formula  symmetry  case  functional  remark  result  experiment
Sn2CaBaO6  No. 123  -  PET-OMat-S (machine-learned potential)  -  lowest zone-centre optic mode frequency (negative when imaginary) -139.6 cm⁻¹  -
VTiNb$_2$O$_8$  Cm  +1.5% uniaxial strain along [001]  DFT-r2SCAN  -  magnetization M 0.2 μB/atom  -
hexagonal lanthanum oxysulphide  P$\bar{3}$m1  -  DFT-PBEsol  -  V/N 19 Å³/atom  volume 19.70 Å³/atom (diffraction)
VReS2Te2  P-6m2, hexagonal  -  PBE+D3(BJ)  -  V/N 19 Å³/atom  -
Co$_2$PtSi$_6$  P$\bar{3}$m1  -  DFT-PBEsol  -  theoretical electronic band gap 0.0 eV  -
Ti6VC2N5  R3m  -  DFT-PBE  -  N(E) within ~0.4 eV of E$_F$ 0.389 states/eV per atom  -
AlTaTiC  P$\bar{6}$m2  -  MACE-MPA-0 (machine-learned potential)  -  heat of formation -0.7 eV atom⁻¹  -
SiGe$_3$C$_4$  P$\bar{4}$3m  +1% uniaxial strain along [001]  PBE0@PBE  -  theoretical electronic band gap 3.1 eV  -
Li$_2$SbNbO$_6$  R$\bar{3}$  -2% uniaxial strain along [11-20]  PET-OMat-S (machine-learned potential)  -  strain energy per atom 2.831 meV atom⁻¹; uniaxial normal stress (compression negative) -4.204 GPa  -
TaW2MoS8  Pmm2  -  DFT-PBEsol  -  N(E) within ~0.4 eV of E$_F$ 0.218 states/eV per atom  -
rutile germanium(IV) oxide  -  +1.6% uniaxial strain along [100]  rigid-ion Morse (force field)  -  V/N 9 Å³/atom  unstrained GeO2 (P42/mnm): volume 9.26 Å³/atom (diffraction)
W$_2$O$_3$S$_3$  Cmm2  +1% uniaxial strain along [010]  PBE+D3(BJ)  -  lattice constant b 9.173 Å; theoretical density 4.806 g/cm³; average nearest-neighbor distance 1.988 Å; maximum distance from W to its first-shell neighbors 2.360 Å  -
orthorhombic diantimony triselenide  -  +2% biaxial strain in the (100) plane  PBE+D3(BJ)  -  V/N 27 Å³/atom  unstrained Sb2Se3 (Pnma): volume 26.92 Å³/atom (diffraction)
Ga$_3$P$_2$As  P3m1  -  DFT-PBE  -  theoretical density 4.400 g/cm³; average nearest-neighbor distance 2.398 Å; lattice parameter a 3.948 Å; unit-cell parameter c 9.672 Å; average nearest-neighbor distance at the 4-coordinate Ga site 2.418 Å  -
Pb$_2$Pd  I4/mcm  -  DFT-PBEsol  -  lattice parameter a 6.880 Å; unit-cell parameter c 5.808 Å; theoretical density 12.58 g/cm³; average nearest-neighbor distance 2.940 Å  a = 6.859, c = 5.838 Å
orthorhombic tungsten diphosphide  -  -  DFT-PBE  -  V/N 15 Å³/atom  volume 14.64 Å³/atom (diffraction)
MgZn2HgSe4  Pmm2  -0.5% biaxial strain in the (001) plane  HSE06@PBE  -  theoretical minimum direct band gap 1.526 eV  -
Ru$_6$YLaSi$_4$  Pmmm  -1% biaxial strain in the (010) plane  DFT-PBEsol  -  maximum distance from Si to its first-shell neighbors 2.414 Å; ε$_⊥$ (normal to the (010) plane) 0.951 %  -
VAl3O6  R3  -1% biaxial strain in the (0001) plane  PET-OMat-S+D3(BJ) (machine-learned potential)  -  V/N 9 Å³/atom  -
thallium bismuth diselenide  R$\bar{3}$m  -  PET-OMat-S (machine-learned potential)  -  V/N 31 Å³/atom  -
Nb$_3$Hf$_5$  Pm  at 20 GPa  DFT (LDA)  -  lattice parameter a 5.208 Å; lattice constant b 2.771 Å; unit-cell parameter c 9.554 Å; theoretical density 14.10 g/cm³; average nearest-neighbor distance 2.700 Å; shortest Hf–neighbor distance in the first coordination shell 2.670 Å  -
Ti$_5$Ge$_3$  P6$_3$/mcm  -3% uniaxial strain along [1-100]  DFT-PBEsol  -  V/N 15 Å³/atom  unstrained Ti5Ge3 (P63/mcm): volume 16.06 Å³/atom (diffraction)
Hf5NbCN5  P3m1  at 8 GPa  DFT-PBE  -  lattice parameter a 3.186 Å; unit-cell parameter c 15.54 Å; theoretical density 12.97 g/cm³; average nearest-neighbor distance 2.240 Å; shortest Nb–neighbor distance in the first coordination shell 2.235 Å; maximum distance from Nb to its first-shell neighbors 2.238 Å  -
GeSi$_3$  R3m  +0.75% biaxial strain in the (0001) plane  DFT (LDA)  without LO-TO splitting  highest-frequency Γ mode without LO–TO splitting 494 cm⁻¹  Si0.75Ge0.25 (diamond-type random alloy, Fd-3m): highest zone-centre phonon 502 cm⁻¹ (film, 300 K, Raman scattering)
ScAlN2  P3m1  -2.4% uniaxial strain along [11-20]  HSEsol  -  theoretical minimum direct band gap 4.418 eV  -
Mo$_3$WTa$_3$  R3m  -  DFT-PBEsol  doubtful: the k-mesh, or the interpolation on it, may be too coarse  N(E) within ~0.2 eV of E$_F$ 0.482 states/eV per atom  -
In$_2$PAs  R3m  -  SevenNet-l3i5 (machine-learned potential)  -  V/N 28 Å³/atom  -
ZrTi3Si4  Pmm2  -  DFT (LDA)  -  V/N 15 Å³/atom  -
antimony sesquioxide  P$\bar{3}$m1  -  GW (G₀W₀@PBE)  -  theoretical electronic band gap 0.5 eV  Sb2O3 (Fd-3m): optical gap 4.0 eV (roughly, for indirect transitions, at an unstated temperature, by optical measurements)
Al$_2$GaInN$_4$  P$\bar{4}$2m  -0.8% uniaxial strain along [001]  HSE06@PBE  -  theoretical minimum direct band gap 3.145 eV  -
NiAuCuAl  F-43m  -  PET-OMat-S (machine-learned potential)  -  C$_{11}$ 137.1 GPa; C$_{12}$ 155.6 GPa; C$_{44}$ 72.18 GPa  -
ScSb$_3$Te$_6$  -  two-dimensional structure  DFT-PBEsol  doubtful  ionization potential 5.2 eV  -